According to r2SCAN, orthorhombic MgGeN2 (Pna21) has a calculated non-polar reference's band gap of 2.16 eV. According to HSE06+SOC, holes in tetragonal BiBa4PO (I4mm) has a highest power factor over relaxation time (300 K) of 3.2 ×10¹⁰ W/(m K² s), a highest power factor over relaxation time (600 K) of 8.0 ×10¹⁰ W/(m K² s) and a highest power factor over relaxation time (900 K) of 12 ×10¹⁰ W/(m K² s). At the r2SCAN level, orthorhombic ZrO2 (Pnma) (remark: without LO-TO splitting) shows a top optical phonon of 689 cm-1. As measured, ZrO2 (monoclinic, P21/c) has a highest zone-centre phonon of 753 cm⁻¹ (powder, Raman spectroscopy). According to r2SCAN, Cs2K2TeO5 (P42/mnm) (at 300 K) has a lattice thermal conductivity of 0.78 W/(m K), an isotopically pure lattice thermal conductivity of 0.79 W/(m K), a lattice thermal conductivity in 100 nm grains of 0.71 W/(m K), a lattice thermal diffusivity of 0.45 mm²/s, an isochoric heat capacity of 1.74 MJ/(m³ K) and a heat capacity weighted anharmonic linewidth percent of frequency of 4.3. At the r2SCAN level, Li2Si3O7 (Pbcm) shows an energy of formation of -2.88 eV/atom. According to r²SCAN+U, monoclinic SrMn3P4O14 (P2_1/c) has an energy of formation of -2.63 eV/atom. According to r²SCAN+U, calcite-type CoCO3 has a rms displacement along one axis at 298 K (Co) of 0.071 Å, a rms displacement along one axis at 298 K (C) of 0.069 Å and a rms displacement along one axis at 298 K (O) of 0.080 Å. At the HSE06+SOC level, holes in MgAlON (Pca21) shows a highest power factor over relaxation time (300 K) of 10 ×10¹⁰ W/(m K² s), a highest power factor over relaxation time (600 K) of 17 ×10¹⁰ W/(m K² s) and a highest power factor over relaxation time (900 K) of 24 ×10¹⁰ W/(m K² s).